Ca1 Ga2 Zn1 (#166)
functional: r2SCAN meta-GGA
cell volume per atom: 20.9 A^3/atom

Ca4 Cd1 Se6 Sr1 (#12), under biaxial strain of -2.4% in the (010) plane
functional: r2SCAN meta-GGA
cell volume per atom: 25.6 A^3/atom

BaHfTe3 (R-3c)
functional: MACE-MPA-0 (machine-learned potential)
cell volume per atom: 35.0 A^3/atom

Al5 N4 P1 (#119)
functional: DFT (PBEsol)
cell volume per atom: 12.0 A^3/atom

Li2CdSnSeSTe2 (Cm)
functional: r2SCAN meta-GGA
cell volume per atom: 28.4 A^3/atom

Al5 As2 P1 Sb2 (#44)
functional: r2SCAN meta-GGA
cell volume per atom: 24.8 A^3/atom

SrNi2Cd (R-3m)
functional: DFT (PBEsol)
cell volume per atom: 20.8 A^3/atom

Bi1 K2 Li4 Sb1 (#25)
functional: DFT (PBEsol)
cell volume per atom: 27.6 A^3/atom

Al1 Au2 Ca1 S4 (#121)
functional: DFT (PBEsol)
cell volume per atom: 19.9 A^3/atom

Ir1 Y3 Zn2 (#123)
functional: BEEF-vdW
cell volume per atom: 22.1 A^3/atom

In1 N2 S1 Zr4 (#187)
functional: SevenNet-0 (machine-learned potential)
cell volume per atom: 16.4 A^3/atom

B3 Ir2 (#194)
functional: r2SCAN meta-GGA
cell volume per atom: 10.2 A^3/atom

As2 Ga1 In2 Sb1 (#156), uniaxial strain ε = -0.8% along [0001]
functional: r2SCAN+SOC
cell volume per atom: 28.6 A^3/atom

Au1 B1 (#129)
functional: PET-OMAD-S (machine-learned potential)
cell volume per atom: 12.0 A^3/atom

Mo2 Ni1 Rh1 (#65)
functional: DFT (PBEsol)
cell volume per atom: 13.6 A^3/atom

WCu2Al (P4mm)
functional: EAM (force field)
cell volume per atom: 14.6 A^3/atom

InAl3As4 (P-43m), +0.8% uniaxial strain along [001]
functional: r2SCAN meta-GGA
cell volume per atom: 24.2 A^3/atom

L10 VIr (#123)
functional: HSE06 hybrid DFT
cell volume per atom: 13.4 A^3/atom
lab value: volume 13.79 Å³/atom (diffraction)

MoSi2-type Ti2Pd
functional: DFT (PBEsol)
cell volume per atom: 15.5 A^3/atom
lab value: volume 16.00 Å³/atom (diffraction)

Pt3 S1 Se5 (#156)
functional: r2SCAN+D3(BJ)
cell volume per atom: 20.6 A^3/atom

Ca6Se3O2 (C2/m)
functional: r2SCANh
cell volume per atom: 22.7 A^3/atom

Ir1 Ru3 (#194)
functional: r2SCAN+SOC
cell volume per atom: 13.7 A^3/atom

Ba4SiGeO4Se4 (Pm)
functional: MACE-MPA-0 (machine-learned potential)
cell volume per atom: 24.4 A^3/atom

Ba1 O6 Pd1 Sb1 (#149)
functional: rMS-RPBEl
cell volume per atom: 16.1 A^3/atom

Be1 Te4 Zn3 (#215), under biaxial strain of +3% in the (001) plane
functional: BLYP+D3(BJ)-ATM
cell volume per atom: 27.1 A^3/atom

Si4 Ta3 Te4 Zr1 (#107)
functional: rVV10
cell volume per atom: 22.1 A^3/atom

InBiO4 (P2/c)
functional: DFT-LDA
cell volume per atom: 12.9 A^3/atom

Ba2 O6 Ru1 Zn1 (#225)
functional: r2SCAN meta-GGA
remark: not the ground state
cell volume per atom: 13.1 A^3/atom

InGa5As6 (P31m)
functional: r2SCAN meta-GGA
cell volume per atom: 23.6 A^3/atom

Al1 Ni2 Ta1 (#225), under biaxial strain of +1% in the (001) plane
functional: PET-MAD-S 1.6 (machine-learned potential)
cell volume per atom: 13.1 A^3/atom

Fe1 Ga1 Pb1 (#216)
functional: DFT (PBEsol)
remark: not the ground state
cell volume per atom: 19.0 A^3/atom

Cs2Co4Se3S (Amm2)
functional: DFT (PBEsol)
cell volume per atom: 20.4 A^3/atom